DFT results

Task: estimate the rev-vdW-DF2 result for a (100) film of ZrO2 (about 7 Å thick, with S for the outermost O).
Answer: E_vac − E_F 4.56 eV

Q: What does DFT-PBE give for the (010) surface of W4Mo [Fmmm] (9.0 Å film)?
A: The E_vac − E_F is 4.80 eV.

Q: What does DFT-PBEsol give for Cu incorporated on the Zn sublattice (site 2 of 2) in MgZnO2 [P3m1] (1 in 8)?
A: The substitutional energy is 2.64 eV.

Experimentally, SnSe2 (P-3m1) has a formation enthalpy of -124.7 kJ/mol (298 K).
Q: What does PBE+D3(BJ) give for 1T-tin(IV) selenide [P-3m1]?
A: The formation energy per atom is -0.37 eV atom⁻¹.

Q: What does DFT-PBE give for a sheet of CdMnBr4?
A: The maximum site-projected spin moment is 4.306 Bohr magnetons.

Q: What does SevenNet-l3i5+D3(BJ) (machine-learned potential) give for O incorporated on the N sublattice (site 5 of 6) in LaBN2 [P-1] (1 in 12)?
A: The substitutional energy is -2.90 eV.

Q: What does DFT-PBE give for Mg substituting for Ti in TiTa2NbC4 [R3m] (1 in 4)?
A: The mean density of states in a window of roughly ±0.4 eV centred on E_F is 0.310 states/eV per atom.

Q: What does DFT-PBEsol give for Pb4TeSe3 [Pm-3m]?
A: The atomic volume is 29.8 A^3/atom.

Q: What does rev-vdW-DF2 give for a nanosheet of CuFeI4 [P2/m] (1 layer)?
A: The ⟨d_NN⟩ is 2.729 Å, the out-of-plane distance between the outermost atoms is 3.352 Å, the length of lattice vector a is 3.860 Å and the unit-cell parameter b is 7.122 Å.

Task: estimate the SevenNet-0+D3(BJ) (machine-learned potential) result for WMoTe4 [Cm] (remark: without LO-TO splitting).
Answer: maximum zone-center phonon frequency (no LO-TO splitting) 226 cm^-1

Q: What does PBE+D3(BJ) give for a nanosheet of TiTaS2Te2 [C2/m] (2 layers)?
A: The ⟨d_NN⟩ is 2.548 Å, the out-of-plane distance between the outermost atoms is 10.28 Å and the average layer spacing d_avg is 6.457 Å.

Q: What does DFT (LDA) give for CdHg3Zn4Se8 [R3m]?
A: The formation energy per atom is -0.40 eV atom⁻¹.

Q: What does DFT-PBEsol give for SnGe4C [P3m1]?
A: The atomic volume is 20.9 A^3/atom.

Task: estimate the DFT-PBE result for MnZnSe2 [R3m] (remark: not the ground state).
Answer: maximum site-projected spin moment 4.644 Bohr magnetons

Task: estimate the PET-MAD-S 1.6 (machine-learned potential) result for the (11-20) face of TiNb2MoN4 [P-6m2] (7.3 Å film).
Answer: surface energy per unit area 2.75 J/m²

Task: estimate the DFT-PBEsol result for Ge incorporated on the As sublattice in Nb2AsP [Imm2] (11.1% Ge).
Answer: mean density of states in a window of roughly ±0.4 eV centred on E_F 0.307 states/eV per atom

Task: estimate the DFT (LDA) result for NaAgSe [P4/nmm].
Answer: calculated largest energy gap near the Fermi level 0.217 eV and calculated occupied-unoccupied gap 0.217 eV

Task: estimate the DFT-PBEsol result for the (11-20) face of GaAlAsSb [P3m1] (8.4 Å film).
Answer: ionization potential 5.11 eV

Task: estimate the DFT-r2SCAN result for vanadium incorporated on the Ti sublattice (site 1 of 2) in HfZrTi2N4 [I-4m2] (1 in 8).
Answer: mean density of states in a window of roughly ±0.4 eV centred on E_F 0.380 states/eV per atom, electron spin polarization in an energy window around E_F -0.82 %, total spin moment m_s of the cell 1.375 Bohr magnetons and maximum site-projected spin moment 1.609 Bohr magnetons

Task: estimate the DFT-PBE result for neutral interstitial Li in Ge5Si3 [P3m1] (32-atom cell, Ge-rich).
Answer: E_f 0.20 eV

Task: estimate the DFT-r2SCAN result for a neutral O vacancy (site 5 of 6) in Mg4GeSiO8 [Ima2] (28-atom cell, from the pure elements) (remark: doubtful: it includes the strain energy of another functional's geometry).
Answer: E_f 7.34 eV

Task: estimate the DFT-r2SCAN result for a slab model of the (110) surface of TiNbRu2 (about 9 Å thick) (remark: doubtful).
Answer: mean density of states in a window of roughly ±0.2 eV centred on E_F 0.663 states/eV per atom

Measurements on Ag3CrO4Cl (P4/nmm) find a volume of 16.10 Å³/atom (293 K, diffraction).
Task: estimate the PET-MAD-S 1.6 (machine-learned potential) result for Ag3CrO4Cl [P4/nmm].
Answer: atomic volume 15.9 A^3/atom

Q: What does rev-vdW-DF2 give for a nanosheet of CuSnS2 [P4mm] (5 layers)?
A: The calculated band-gap energy is 0.00 eV.

Q: What does PBE+D3(BJ) give for P incorporated on the S sublattice (next to 3 V) in WVS4 [P-6m2] (25% P)?
A: The length of lattice vector a is 3.104 Å, the c lattice constant is 11.87 Å, the mean dopant–neighbour distance over the 3 closest atoms is 2.433 Å and the lattice volume change on a per-atom basis is -2.698 %.

Task: estimate the DFT-PBE result for the (11-20) face of InGaAsSb [R3m] (4.4 Å film).
Answer: electron affinity 3.77 eV

Q: What does DFT (LDA) give for MgPbSeTe [R3m]?
A: The Θ_D (elastic) is 229.7 K.

Task: estimate the DFT-PBEsol result for Bi incorporated on the Sn sublattice (site 3 of 3) in Sn3GeO8 [Pmmm] (1 in 6) (remark: doubtful: the moment doesn't fit the electron count, so bands are partly filled on this k-mesh).
Answer: total spin moment m_s of the cell 0.555 Bohr magnetons and maximum site-projected spin moment 0.065 Bohr magnetons

Task: estimate the optB88-vdW result for the (010) surface of TaIrSi [Pnma] (3.8 Å film).
Answer: E_vac − E_F 4.98 eV

Q: What does DFT-PBE give for the (100) face of hafnium titanate [C2/m] (5.1 Å film)?
A: The ⟨d_NN⟩ is 1.957 Å, the slab thickness d between the centres of the outermost atoms is 3.500 Å and the separation of the closest pair of atoms is 1.896 Å.

Q: What does PET-MAD-S 1.6 (machine-learned potential) give for Ta2Ga3 [P4/m]?
A: The formation energy per atom is -0.21 eV atom⁻¹.

Q: What does HSE06@PBE give for the (100) face of tetragonal zirconium oxysulfide [P4/nmm] (5.4 Å film)?
A: The calculated minimum direct band gap is 2.725 eV.